## cubic WMnFeAl in F-43m, -1% biaxial strain in the (001) plane
DFT-PBEsol results
electronic density of states near the Fermi level (within about 0.2 eV): 0.258 states/eV per atom
mean Fermi speed: 2.210 10⁵ m/s
total energy per atom referenced to zero strain: 3.928 meV per atom
average in-plane stress (tensile positive): -5.204 GPa

## cubic VMnAl₂ in F-43m, -3% uniaxial strain along [110]
optB86b-vdW results
total energy per atom referenced to zero strain: 5.799 meV per atom
uniaxial stress σ (positive in tension): -4.692 GPa

## tetragonal Zr₂MoAu in P4/mmm, +0.75% shear strain between [100] and [001]
DFT-r2SCAN results
nearest-neighbor distance averaged over all atoms: 2.887 angstrom
shortest Zr–X distance (X in the first shell): 2.858 angstrom
longest Zr–neighbour distance in the first coordination sphere: 3.481 angstrom

## trigonal SnPbSi₂Te₆ in P312
rVV10 results
remark: without LO-TO splitting
highest Γ-point phonon frequency: 432 cm-1

## orthorhombic Sn in Fmmm
DFT-PBEsol results
atomic volume: 26.3 A^3/atom
measured: Sn (I41/amd): volume = 27.06 Å³/atom (298 K, diffraction)

## monoclinic MgHg₂TeSSe in P2₁
DFT-PBEsol results
atomic volume: 28.5 A^3/atom

## tetragonal VRu₂Si in P4/mmm
PET-MAD-S 1.6 (machine-learned potential) results
E_f: -0.54 eV per atom

## orthorhombic Al₄GeHfO₁₀ in Amm2, at 2.5 GPa
DFT-HSE06 results
lowest zone-centre optic mode frequency (negative when imaginary): 115.3 cm-1

## double perovskite Sr₂AlTaO₆ in Fm-3m, at 5 GPa
DFT-HSE06 results
calculated minimum direct energy gap: 5.247 eV

## CaFeRuGe2 in I-4m2
DFT-PBEsol results
lowest zone-centre optic mode frequency (negative when imaginary): 118.0 cm-1

## TiTaGaC in P-3m1, +3% biaxial strain in the (0001) plane
GAM results
atomic volume: 14.4 A^3/atom

## monoclinic HgZn₃S₂Se₂ in Pm, +3% uniaxial strain along [100]
DFT-r2SCAN results
calculated band gap: 1.11 eV